BaCoSi (P4/nmm, no. 129), neutral silicon vacancy defect (VSi), 24-atom simulation cell, with respect to the elemental phases by DFT (r2SCAN) (remark: doubtful) -> E_f 3.39 eV
InAuCuBi (P3m1) by DFT (r2SCAN) -> a-axis lattice constant 4.355 Å, unit-cell edge length c 5.322 Å
GaAl5N6 (P3m1) by DFT (PBEsol) -> calculated largest energy gap near the Fermi level 3.394 eV, calculated HOMO-LUMO energy gap ΔEHL 3.394 eV
GeNbSc (I4/mmm, no. 139), neutral scandium vacancy defect (VSc), 30-atom simulation cell, with respect to the elemental phases by DFT (r2SCAN) -> E_f 3.38 eV
ordered InAs0.2Sb0.8 (Cm, no. 8), (010) slab, 9.1 Å thick layer by HISS+SOC -> calculated band gap Eg 1.47 eV
Cu2ZnSnS4 (copper zinc tin sulphide) (I-42m, no. 121), lead on the zinc site (PbZn), on 1 of 4 sublattice sites by hybrid DFT (HSE06) (remark: doubtful: it includes the strain energy of another functional's geometry) -> energy of substitution 2.01 eV
Ni8Pt (I4/mmm, no. 139), (100) slab, 3.7 Å thick layer by DFT (PBEsol) -> vacuum work function 4.56 eV
AgAu4Ga3Sr2 (C222, no. 21), neutral silver on the gallium site (AgGa) (4-fold site), 30 atoms/cell by DFT (r2SCAN) -> mean radial displacement of the defect's first coordination shell (positive outward) 0.178 Å, maximum host-atom displacement 0.215 Å
Cu2ScZn10 (P-1, no. 2), neutral carbon at an interstitial site (C_i), 26-atom simulation cell, with respect to the elemental phases by hybrid DFT (HSE06) (remark: doubtful: it includes the strain energy of another functional's geometry) -> E_f 2.24 eV
AgPt (P-3m1, no. 164), (0001) slab, 9.5 Å thick layer by r2SCAN+SOC -> average DOS within approximately ±0.2 eV of the Fermi level 0.665 states/eV per atom
Ba2FN2 (C2/c, no. 15) by DFT (PBEsol) -> bulk elastic modulus 44 GPa
Au2PtY (I-4m2, no. 119), neutral platinum on the gold site (PtAu) (site 1 of 2), 36-atom simulation cell, with respect to the elemental phases by SevenNet-0 (machine-learned potential) -> E_f -0.45 eV
BIr2Zn2 (P4/mbm, no. 127), neutral iridium vacancy defect (VIr), 40-atom simulation cell, with respect to the elemental phases by PET-OMat-S (machine-learned potential) -> E_f 1.39 eV
Ag2CrGaF8 (Cmmm), (010) surface, 11.4 Å film by DFT-LDA -> ionization potential (IP) 6.47 eV
AuIn3Sr2 (Cm, no. 8), thallium on the indium site (TlIn) (site 3 of 3), on 1 of 12 sublattice sites by DFT (r2SCAN) -> average DOS within approximately ±0.4 eV of the Fermi level 0.433 states/eV per atom
BeO (beryllium monoxide) (P63/m, no. 176), neutral hydrogen at an interstitial site (H_i), 36 atoms/cell by DSH -> calculated largest energy gap near the Fermi level 7.190 eV, calculated HOMO-LUMO energy gap ΔEHL 7.190 eV, net magnetic moment of the simulation cell (spin only) 1 Bohr magnetons, highest spin magnetic moment among all atomic sites 0.383 Bohr magnetons [experiment: undoped BeO (P63mc): band gap 10.6 eV]
Nb2MoCN2 (P3m1), neutral Mo vacancy, 24-atom cell, from the pure elements by DFT (r2SCAN) -> E_f 5.35 eV
Ag3Ca5 (Fmmm, no. 69) by DFT (r2SCAN) -> average DOS within approximately ±0.4 eV of the Fermi level 0.650 states/eV per atom
U2Ni2Sn (P4/mbm), (100) surface, 10.0 Å film by DFT-LDA -> vacuum work function 3.72 eV
PdPtRhSn (Pmmm, no. 47), neutral tin on the rhodium site (SnRh), 32-atom simulation cell, with respect to the elemental phases by r2SCAN+SOC (remark: doubtful: it includes the strain energy of another functional's geometry) -> E_f 0.16 eV
CuIrS3 (C2/m, no. 12) by DFT (r2SCAN) -> density ρ 6.813 g cm⁻³, mean NN distance 2.264 Å, a-axis lattice constant 6.073 Å, unit cell dimension b 10.65 Å, unit-cell edge length c 5.957 Å, lattice parameter β (conventional cell) 117.1 degrees
V5Cr6MoGe4 (C2) by hybrid DFT (HSE06) -> average DOS within approximately ±0.4 eV of the Fermi level 0.413 states/eV per atom
Au2Ba6IrPt (R3, no. 146), neutral platinum interstitial (Pt_i), 30-atom simulation cell, with respect to the elemental phases by PET-OMAD-S (machine-learned potential) -> E_f -0.86 eV
SnZr3 (Pm-3m, no. 221) by DFT (r2SCAN) -> volume per atom 22.3 A^3/atom [experiment: SnZr3 (Pm-3n): volume 22.31 Å³/atom (diffraction)]
Hg7Se2Te5 (Cm, no. 8) by DFT (PBEsol) -> bulk elastic modulus 44 GPa
AlBaPd2 (R-3m, no. 166), neutral palladium vacancy defect (VPd), 52-atom simulation cell, with respect to the elemental phases by DFT (PBEsol) -> E_f 1.42 eV
Ir3Ru (C2/m, no. 12), indium on the iridium site (InIr) (site 3 of 3), on 1 of 24 sublattice sites by SevenNet-l3i5 (machine-learned potential) -> energy of substitution 0.67 eV
Ru3Al2Si (P2/m) by hybrid DFT (HSE06) -> average DOS within approximately ±0.4 eV of the Fermi level 0.377 states/eV per atom
AgF6GaRb (C2, no. 5), (100) slab, 11.5 Å thick layer by hybrid DFT (HSE06) -> ionization potential (IP) 7.52 eV
NbRh3Ti2 (P4/mmm, no. 123), neutral niobium vacancy defect (VNb), 24-atom simulation cell, with respect to the elemental phases by DFT (r2SCAN) -> E_f 2.19 eV
Al4CoNi3 (Pmmm, no. 47), silver on the nickel site (AgNi) (site 1 of 2), 16.7% Ag-doped by DFT (PBEsol) -> average DOS within approximately ±0.4 eV of the Fermi level 0.465 states/eV per atom, spin polarization P close to the Fermi level -0.12 %, net magnetic moment of the simulation cell (spin only) 0.392 Bohr magnetons, highest spin magnetic moment among all atomic sites 0.227 Bohr magnetons
MgPbSe2 (R3m), Bi substituting for Mg, 1 in 7 by DFT (r2SCAN) -> energy of substitution 2.71 eV